Calculations on Sr9La6Al6Re4O35 (space group Immm) with DFT (r2SCAN) yield a magnetic moment of 0.00 μB/atom.
Calculations on Ni2SnRuO6 (space group R3) with r2SCAN+U+rVV10 yield a maximum atomic magnetic moment μ_max of 1.66 Bohr magnetons and an energy by which FM order is favored over the best competing order of -81 meV per magnetic atom.
With RPBE against the same mixture relaxed again, we obtain for Ce2Fe6Be11 (space group R-3m) (compare: mixture) a RPBE energy relative to the mixture of competing phases of 141 meV atom⁻¹.
Calculations on PtSc2S4 (space group P-1) with r2SCAN+rVV10 yield a formation energy of -1.67 eV atom⁻¹.
With DFT (r2SCAN), we obtain for Hf3O5 (space group I-4m2) a formation energy of -3.37 eV atom⁻¹.
Measurements on SbF3 (Ama2) find a density of 4.379 g/cm³ (orthorhombic, 294 K) and a cohesive energy of 3.66 eV per atom (heats of formation). Calculations on SbF3 (space group Ama2) with r2SCAN+rVV10 yield a ρ of 4.78 g cm⁻³ and a cohesive energy (E_coh) of 3.87 eV atom⁻¹.
With r2SCAN+rVV10, we obtain for La3RhS6 (space group Pmc21) (ISPIN = 1) a volume per atom of 22.1 Å3/atom.
Experimentally, Al2SiO5 (Pnma) has a band gap of 9.1 eV (single crystal, XPS valence edge plus core-level electron energy loss onset). With hybrid DFT (HSE06), we obtain for Al2SiO5 (space group Cmc21) a calculated energy gap of 5.87 eV.
Calculations on MnPd2 (space group P-3m1) with DFT (r2SCAN) yield a volume per atom of 14.9 Å3/atom.
Calculations on Sn2Si (space group P-1) with DFT (r2SCAN) yield a ρ of 4.87 g cm⁻³, a decomposition energy (negative if stable) of 70 meV atom⁻¹, a cohesive energy (E_coh) of 3.66 eV atom⁻¹ and a density of states at the Fermi energy of 0.02 per eV per atom.
Calculations on Sr2AlS3 (space group P2/c) with DFT (r2SCAN) yield a formation energy of -1.72 eV atom⁻¹.
With r2SCAN+rVV10, we obtain for CsFeSe2(111) surface (space group C2/c) a surface energy γ of 0.37 J/m².